Calculated properties

| compound | symmetry | system | method | result | expt. |
|---|---|---|---|---|---|
| 9R-BaO$_3$Ru | - | uniaxially strained by -3.6% along [11-20] | r²SCAN | E(ε) − E(0) 9.022 meV/atom; uniaxial tensile stress (negative in compression) -5.892 GPa | - |
| In5GaAs6 | P31m | - | PET-OMat-S (machine-learned potential) | atomic volume 28.6 Å³ per atom | - |
| AsGa$_7$P$_6$ | R3m | - | PET-MAD-S 1.6 (machine-learned potential) | atomic volume 20.6 Å³ per atom | - |
| BaPt | R-3m | - | PBEsol | atomic volume 36.3 Å³ per atom | BaPt (P63/mmc): volume = 30.01 Å³/atom (293 K, diffraction) |